First-principles data

| compound | symmetry | system | theory | remark | result | experiment |
|---|---|---|---|---|---|---|
| trigonal InGaSSe | P3m1 | +3.6% biaxial strain in the (0001) plane | PBE+D3(BJ) | - | strain normal to the (0001) plane -2.577 % | - |
| B2 PdAl | - | +0.5% biaxial strain in the (110) plane | PBE | - | lowest optical phonon at the zone centre (negative if imaginary) 214.0 cm⁻¹ | - |
| cubic PtSnS | P2₁3 | +2.25% shear strain between [110] and [001] | PBEsol | - | mean distance to the nearest neighbour 2.488 Å; shortest distance from S to its first shell of neighbours 2.452 Å; longest distance from S to its first shell of neighbours 2.551 Å | - |
| tetragonal Hf₂N | P4₂/mnm | - | PBEsol | - | volume 15.1 Å³/atom | - |
| MnP-type FeP | - | - | PET-OMat-S (machine-learned potential) | - | volume 11.3 Å³/atom | volume = 11.80 Å³/atom (diffraction) |
| rhombohedral WNbSi₂ | R3̄m | - | revTPSS | - | computed band gap 0.00 eV | - |
| tetragonal ErFe₁₀Ge₂ | P4/nmm | - | PBE | - | volume 13.1 Å³/atom | - |
| Ni2GeSi | Pmc21 | -1.2% uniaxial strain along [100] | RPBE | - | density of states at the Fermi level 0.297 states/eV per atom | - |
| Ta7TiC8 | Pmmm | - | PBE | - | formation energy -0.71 eV/atom | - |
| monoclinic InGaSeTe | Cm | -0.5% biaxial strain in the (100) plane | PBEsol | - | volume 24.5 Å³/atom | - |
| orthorhombic GaAl₂As₃ | Imm2 | - | PBE0@PBE | - | computed smallest direct gap 2.824 eV | - |
| 2H-WS₂ | P6₃/mmc | -1.5% biaxial strain in the (0001) plane | rVV10 | - | hole mass (harmonic mean over directions) 0.743 m_e; energy relative to the unstrained cell 7.386 meV/atom; mean in-plane stress, positive in tension -4.342 GPa | WS2 (single layer, P63/mmc): hole mass = 0.39 m_e (monolayer, film, 300 K, parabolic fit of ARPES bands) |
| monoclinic MgCdGe₂O₄ | Pm | - | PBE | without LO-TO splitting | highest zone-center phonon frequency 696 cm-1 | - |
| Sr3MgNb2O9 | P-3m1 | +1% uniaxial strain along [11-20], other dimensions held | SCAN | - | computed band gap 3.15 eV | - |
| SnGeSi6 | P-42m | - | r²SCAN | - | computed smallest direct gap 0.325 eV | - |
| monoclinic CrFeCo₂N₄ | Cm | - | LDA | doubtful: it includes the strain energy of another functional's geometry | formation energy -0.68 eV/atom | - |
| tetragonal SiSe₂ | I4̄2d | - | HSE06@PBE | - | computed smallest direct gap 3.452 eV | - |
| monoclinic PtPd₂NiSi₄ | Pm | - | LAK | doubtful: it includes the strain energy of another functional's geometry | formation energy -0.38 eV/atom | - |
| tetragonal Pb₂ZrTiO₆ | P4/mmm | at 3 GPa | PBEsol | - | lattice constant a 4.032 Å; lattice constant c 7.981 Å; density 8.311 g/cm³; mean distance to the nearest neighbour 2.129 Å; shortest distance from O to its first shell of neighbours 1.896 Å; longest distance from O to its first shell of neighbours 2.094 Å | - |
| tetragonal BaCa₄Si₃ | P4/mmm | - | SevenNet-l3i5 (machine-learned potential) | - | elastic constant C44 19.05 GPa; Poisson's ratio (Hill average) 0.285; longitudinal speed of sound in a polycrystal 4.895 km/s; transverse speed of sound in a polycrystal 2.686 km/s; elastic Debye temperature 286.4 K | - |
| tetragonal HfCoPtSi₂ | I4̄m2 | - | r²SCAN | doubtful: it includes the strain energy of another functional's geometry | formation energy -0.75 eV/atom | - |
| tetragonal TiMoRu₂ | P4/mmm | - | PET-OMAD-S (machine-learned potential) | - | formation energy -0.27 eV/atom | - |
| monoclinic Y₅ScTa₂O₁₄ | C2/m | - | SevenNet-l3i5 (machine-learned potential) | - | formation energy -3.32 eV/atom | - |
| 1T-HfSe₂ | P3̄m1 | -0.5% uniaxial strain along [11-20] | r2SCAN+rVV10 | - | volume 25.1 Å³/atom | - |
| monoclinic Sn₃S₄Se₂ | Cm | -2.25% biaxial strain in the (001) plane | r2SCAN+D3(BJ) | - | hole mass (harmonic mean over directions) 0.631 m_e; energy relative to the unstrained cell 12.51 meV/atom; mean in-plane stress, positive in tension -3.807 GPa | - |
| trigonal SnPtS₃Se | P3m1 | +1.6% biaxial strain in the (0001) plane, other dimensions held | optB88-vdW | - | computed band gap 0.47 eV | - |
| rhombohedral Mg₄ZnO₅ | R3̄m | - | PBEsol | - | mean electron effective mass 0.35 m_e | - |
| CoCu | P3m1 | - | PBE | - | density 8.897 g/cm³; mean distance to the nearest neighbour 2.468 Å | - |
| Pt2GeSi | Pmc21 | +1% biaxial strain in the (001) plane | PBE | - | density of states within about 0.2 eV of the Fermi level 0.263 states/eV per atom; energy relative to the unstrained cell 2.316 meV/atom; mean in-plane stress, positive in tension 2.206 GPa | - |
| Cd4S3Te | Cm | at 4 GPa | Stillinger-Weber (force field) | - | volume 25.3 Å³/atom | - |
| orthorhombic RhCu | Pmma | +1.2% uniaxial strain along [010] | MACE-MPA-0 (machine-learned potential) | - | energy relative to the unstrained cell 0.925 meV/atom; uniaxial stress, positive in tension 1.805 GPa | - |
| Sc2InN3 | Immm | - | r²SCAN | doubtful: it includes the strain energy of another functional's geometry | formation energy -1.42 eV/atom | - |